First-principles data

cubic Hg3PbS4 in P-43m by BLYP (remark: doubtful) -> total (electronic + ionic) dielectric constant 22
chalcopyrite CuGaS2 in I-42d, uniaxial [110] strain of -3%, laterally clamped by CHGNet 0.3.0 (machine-learned potential) -> energy relative to the unstrained structure 4.676 meV/atom, applied uniaxial stress (σ > 0 for tension) -2.536 GPa
Ag2CuIn2 in I4/mmm by PBEsol -> V/N 18 Å³ per atom
rhombohedral Al2Co5Zr in R-3m by PBEsol (remark: doubtful) -> total magnetic moment per atom 0.6 μB/atom
LiVSe2 in R3m, +0.75% biaxial strain in the (0001) plane by HSE06 -> a-axis length 3.401 Å, lattice parameter c 20.05 Å, ρ 5.356 g/cm^3, mean nearest-neighbor separation 2.523 Å, minimum distance from V to its nearest neighbors 2.489 Å, maximum distance from V to its first-shell neighbors 2.496 Å
VRu3 in P63/mmc by PBEsol -> computed band gap Eg 0.0 eV
YNiMn in Pmma by PBEsol+DMFT -> max. long-lived d moment (PM state) 0.977 μ_B, max. instantaneous d moment 2.235 μ_B, quasi-particle mass in units of the bare band mass 1.841
monoclinic Br2GeH2 in C2/m by r2SCANh+SOC -> computed minimum direct band gap 3.485 eV
tetragonal B4Fe4PdPt in P4/m, ferromagnetic configuration by PBEsol -> a-axis length 5.587 Å, lattice parameter c 3.018 Å, ρ 10.01 g/cm^3, mean nearest-neighbor separation 2.035 Å
tetragonal MoSbZr2 in P4/mmm by PET-OMat-S (machine-learned potential) -> lowest optical phonon frequency at Γ (imaginary shown as negative) 119.7 cm-1
monoclinic AlIn2P3 in C2/m, under biaxial strain of +0.75% in the (001) plane by PBEsol -> power reflection coefficient at 589 nm 57.54 %, real part of the complex refractive index at 589 nm 4.369, extinction coefficient k at 589 nm 3.511, real part of the complex refractive index at 193 nm 0.864, extinction coefficient k at 193 nm 2.544
wolframite InTaO4 in P2/c by r2SCAN -> electron effective mass 1.05 m0
tetragonal NiRu2Si2Sn in P4/mmm by SevenNet-l3i5 (machine-learned potential) (remark: doubtful: it relaxed to a cell whose proportions differ from the given one's by over 8%; without LO-TO splitting) -> ω_max(Γ) 356 cm-1
monoclinic C9H3I2NO2S in C2/c by HSE06+D3(BJ) -> V/N 15 Å³ per atom
monoclinic InN8ScY6 in P2/m by SOGGA11-X -> lowest photon energy hν with α ≥ 10 μm⁻¹ 3.802 eV, power reflection coefficient at 589 nm 19.33 %, real part of the complex refractive index at 589 nm 2.569, extinction coefficient k at 589 nm 0.000, real part of the complex refractive index at 193 nm 2.606, extinction coefficient k at 193 nm 1.126
trigonal C4SiTa2Ti in P3m1 by PBEsol -> bulk modulus 200 GPa
tetragonal FeNi4Pd4 in I4/mmm by PBEsol -> V/N 12 Å³ per atom
Ta2Ru4CoNi in P4/mmm, -3% uniaxial strain along [001] by r2SCAN -> mean density of states in a window of roughly ±0.2 eV centred on EF 0.979 states/eV per atom, applied uniaxial stress (σ > 0 for tension) -4.613 GPa
tetragonal Fe4PdPt3 in P4mm by LDA -> V/N 13 Å³ per atom
tetragonal Li4O5U in I4/m, under biaxial strain of +1.5% in the (001) plane by HSE06 -> lowest optical phonon frequency at Γ (imaginary shown as negative) 118.5 cm-1
triclinic C5H8BrIN2OTe in P-1 by rVV10 -> enthalpy of formation -0.3 eV/atom
tetragonal Co5CuNi in I4mm by SevenNet-0 (machine-learned potential) -> G_VRH 53.97 GPa, polycrystalline Young's modulus (Hill) 148.4 GPa, elastic stiffness c11 307.4 GPa, elastic stiffness c12 130.7 GPa, elastic stiffness c13 169.9 GPa, elastic stiffness c33 225.3 GPa
monoclinic C12H4Br4O2 in P21/c by r2SCAN+D3(BJ) -> V/N 14 Å³ per atom [experiment: volume 14.55 Å³/atom (100 K, diffraction)]
TaAg in P4/mmm by HSE06 -> bulk modulus 163 GPa